First-principles data

Calculations on Cd2PbSe4Zn (space group P1, triclinic) (P1 order with 58% unlike pairs) with PET-OMat-S+D3(BJ) (machine-learned potential) yield an E_form of -0.50 eV atom⁻¹.

With r²SCAN, we obtain for AgCd6Sn (space group P4/mmm) an E_form of 0.04 eV atom⁻¹.

With rMS-RPBEl, we obtain for Pt8TaZr (space group Cmmm, orthorhombic) (remark: doubtful: it includes the strain energy of another functional's geometry) an E_form of -0.36 eV atom⁻¹.

Calculations on GaMg2SiSr2 (space group P2_1/m, monoclinic) with GGA-PBEsol yield an E_form of -0.38 eV atom⁻¹.

Calculations on LaNbO6SrZn (space group P1, triclinic) with WC (remark: doubtful: it includes the strain energy of another functional's geometry) yield an E_form of -2.91 eV atom⁻¹.

With r²SCAN, we obtain for Cr4Hf2MoTa (space group Pmmm, orthorhombic) an E_form of 0.46 eV atom⁻¹.

With PET-MAD-S 1.6 (machine-learned potential), we obtain for ordered Ba0.5Ca0.5Zn (space group R3m, rhombohedral) an E_form of -0.19 eV atom⁻¹.

With r²SCAN, we obtain for Ge2Se3Sn4Te3 (space group P2/m, monoclinic) an E_form of -0.23 eV atom⁻¹.

Calculations on Au2Br4KRb5 (space group C2/m, monoclinic) with HSE yield an E_form of -1.35 eV atom⁻¹.

With r²SCAN, we obtain for AgCuNiPtTi4 (space group Pmm2, orthorhombic) an E_form of -0.24 eV atom⁻¹.

With rev-vdW-DF2, we obtain for Al3Rh2Ru (space group P-3m1, trigonal) (remark: doubtful: it includes the strain energy of another functional's geometry) an E_form of -0.97 eV atom⁻¹.

Calculations on GaIrNiPt (space group P4/nmm, tetragonal) with HSE (remark: doubtful) yield an E_form of -0.51 eV atom⁻¹.

With GGA-PBEsol, we obtain for wurtzite CSn an E_form of 0.75 eV atom⁻¹.

Calculations on In2NY6 (space group Fm-3m, cubic) with GGA-PBEsol yield an E_form of -0.74 eV atom⁻¹.

Calculations on HfPbSe6Sr2 (space group P4mm, tetragonal) with r²SCAN yield an E_form of -1.20 eV atom⁻¹.

With HSE, we obtain for LaS4V (space group I4_1/a, tetragonal) an E_form of -1.34 eV atom⁻¹.

Calculations on Ag10Au2BiIn3 (space group Pmmm, orthorhombic) with r²SCAN yield an E_form of -0.02 eV atom⁻¹.

Calculations on MnS2 (space group P63mc) with r2SCAN+rVV10 yield an E_form of -0.86 eV atom⁻¹. Experiment gives MnS2 (Pa-3) a formation enthalpy of -210 kJ/mol (298 K, thermochemical tables).

With r²SCAN, we obtain for Ag3GaSr (space group I4mm, tetragonal) an E_form of -0.24 eV atom⁻¹.

Calculations on CsO8ScSe2 (space group P-3m1, trigonal) with MACE-MPA-0 (machine-learned potential) yield an E_form of -1.68 eV atom⁻¹.

With optB88-vdW, we obtain for Zr4Se2TeS5 (space group Cm) an E_form of -1.63 eV atom⁻¹.

Calculations on GdS2 (space group P2_1/c, monoclinic) with PET-OMat-S (machine-learned potential) yield an E_form of -1.75 eV atom⁻¹.

Calculations on delafossite AgAlO2 (space group R-3m, rhombohedral) with SevenNet-0 (machine-learned potential) yield an E_form of -1.98 eV atom⁻¹.

Calculations on HgO4W (space group Cmcm, orthorhombic) with GGA-PBEsol yield an E_form of -1.55 eV atom⁻¹. When HgO4W (C2/c) is measured, the formation enthalpy is -937 kJ/mol (298 K).

Calculations on Ag2AuS2 (space group I4/mmm, tetragonal) with vdW-DF yield an E_form of -0.14 eV atom⁻¹.

Calculations on AuF6P (space group Fm-3m, cubic) with SevenNet-l3i5 (machine-learned potential) yield an E_form of -2.01 eV atom⁻¹.

With HSE, we obtain for PtSnU (space group F-43m, cubic) an E_form of -0.86 eV atom⁻¹.

Calculations on AsC2SeTi4 (space group P-6m2, hexagonal) with RPA@PBEsol (remark: doubtful: it includes the strain energy of another functional's geometry) yield an E_form of -1.06 eV atom⁻¹.

With MACE-MPA-0 (machine-learned potential), we obtain for Al7Ba2CdIr2 (space group P2/m, monoclinic) an E_form of -0.42 eV atom⁻¹.

With SevenNet-l3i5 (machine-learned potential), we obtain for Hf3S6Se2W (space group C2/m, monoclinic) (remark: doubtful: it includes the strain energy of another functional's geometry) an E_form of -1.19 eV atom⁻¹.

With r²SCAN, we obtain for AgCdCuS4Si (space group I-4, tetragonal) an E_form of -0.60 eV atom⁻¹.

Calculations on CoGe4Pd2 (space group C2/m, monoclinic) with optPBE-vdW (remark: doubtful: it includes the strain energy of another functional's geometry) yield an E_form of -0.21 eV atom⁻¹.